[DFT-HSE06] bismuth monotelluride [No. 225], +1.5% isotropic strain within the (001) plane: calculated band gap = 0.00 eV
[DFT-r2SCAN] Ge2HgNi8Zn5 [No. 65], +1.6% isotropic strain within the (001) plane: longest distance from Ni to its first shell of neighbours = 3.045 Å, strain normal to the (001) plane = -2.486 %
[DFT-r2SCAN] lithium potassium molybdate [No. 82]: mean electron mass = 3.18 electron masses
[DFT-PBEsol] MnPdNi6 [P-6m2]: density of states within about 0.2 eV of the Fermi level = 1.338 states/eV per atom, spin polarisation near the Fermi level = -69.38 %, largest spin moment on one atom = 3.221 μB
[DFT-r2SCAN] FeLuZn4 [No. 216]: calculated band gap = 0.00 eV
[r2SCAN+rVV10] AsTi2 [No. 62] (remark: doubtful: it includes the strain energy of another functional's geometry): energy of formation = -0.96 eV per atom
[HSE06+D3(BJ)] manganese disulfide [No. 42]: net moment = 1.00 μB per atom
[DFT-r2SCAN] Lu3Ni2Pd [No. 123], -2% isotropic strain within the (100) plane: volume = 18.0 Å³ per atom
[DFT-PBEsol] AcCd2BiO6 [R3], R3 order with 40% unlike pairs: volume = 14.8 Å³ per atom
[OFR2] half-Heusler AuScSn: volume = 22.1 Å³ per atom [expt.: volume = 22.04 Å³/atom (diffraction)]
[DFT-PBEsol] BaCoO6PbU [No. 129]: bulk modulus = 115 GPa
[DFT-r2SCAN] Pt2Ta5V [No. 115], FM: net moment = 0.11 μB per atom